[r2SCAN] Al6As5Sb [P3m1], +3% equibiaxial strain in (0001), other strain components zero: calculated lowest direct bandgap = 1.048 eV
[DD-r2SCANH] ZnLiAs [F-43m], with the lattice vectors of LiZnP: calculated lowest direct bandgap = 2.292 eV [experiment: unstrained ZnLiAs (F-43m): band gap 1.51 eV]
[PBEsol+D3(BJ)] Ga3InAs2P2 [Amm2]: calculated lowest direct bandgap = 0.413 eV
[DSH] IrCdLiH6 [F-43m]: calculated lowest direct bandgap = 6.161 eV
[HSE06] VTlCs2Se4 [I-42m]: calculated lowest direct bandgap = 2.547 eV
[LDA] Mo3WSe4Te4 [P3m1], +2.25% [1-100]/[11-20] shear strain: calculated lowest direct bandgap = 0.540 eV
[HISS] ZnCdMgSe3 [R3m]: calculated lowest direct bandgap = 2.530 eV
[M06-SX] Zn2Na2PAs [P-6m2]: calculated lowest direct bandgap = 1.710 eV
[GLLB-SC] InCuTe2 [I-42d], -0.5% (110) biaxial strain: calculated lowest direct bandgap = 0.701 eV [experiment: unstrained InCuTe2 (chalcopyrite, I-42d): band gap 0.98 eV]
[LAK] beta-CuCNS [R3m]: calculated lowest direct bandgap = 2.649 eV [experiment: CuCNS (rhombohedral beta-CuCNS, R3m): smallest direct gap 3.84 eV (film, UV-vis absorption)]
[BLYP] Ge3Si6C [Cm]: calculated lowest direct bandgap = 0.560 eV
[r2SCANh] BiAgSCl2 [Cmcm]: calculated lowest direct bandgap = 1.918 eV
[LDA] VTlBa2O6 [Fm-3m]: calculated lowest direct bandgap = 1.534 eV
[TPSSh] Al2GaIn2As5 [I-4m2]: calculated lowest direct bandgap = 1.214 eV
[DD-r2SCANH+SOC] BaRbBO3 [C2/m]: calculated lowest direct bandgap = 6.647 eV
[HSE06] Ga2AlPSb2 [Imm2]: calculated lowest direct bandgap = 1.473 eV, direction-averaged hole mass mh (harmonic mean) = 0.167 mₑ
[SCAN0] AlCuBr4 [I-4]: calculated lowest direct bandgap = 5.152 eV [experiment: AlCuBr4 (P-42c): optical gap 4.39 eV (powder, diffuse reflectance onset)]
[N12] HfSSe [P3m1], at p = 1.5 GPa: calculated lowest direct bandgap = 0.947 eV
[GW (G0W0@r2SCAN)] TlCs3F4 [R3m], +1% (0001) biaxial strain: calculated lowest direct bandgap = 7.309 eV
[HSE06] GaSc2N3 [I4/mmm], at p = 6 GPa: calculated lowest direct bandgap = 1.526 eV
[GW (G0W0@r2SCAN)] GaIn3Sc3N7 [R3m]: calculated lowest direct bandgap = 2.319 eV
[HSE06] CsBrF2 [R-3m]: calculated lowest direct bandgap = 4.996 eV
[GW (G0W0@HSE06)] CdCu2SiSeTe3 [Cm], -1% uniaxial deformation along [100]: calculated lowest direct bandgap = 1.265 eV
[GW (G0W0@r2SCAN)] Au2SiS3 [Cc]: calculated lowest direct bandgap = 2.779 eV